First-principles data

hybrid DFT (HSE06) run on strontium niobium oxide Sr6Nb2O11 (P1) finished: formation enthalpy = -2.96 eV/atom
DFT-PBEsol run on rock-salt indium(II) telluride finished: formation enthalpy = -0.28 eV/atom; vs observed: InTe (I4/mcm): formation enthalpy = -71.2 kJ/mol (298.15 K, direct synthesis in a calorimetric bomb)
HSE06+D3 run on KAsO3 (potassium metaarsenate) (P2_12_12_1) finished: formation enthalpy = -1.61 eV/atom
r2SCAN+rVV10 run on bismuth telluride Bi3Te2 (R-3m) finished: formation enthalpy = -0.12 eV/atom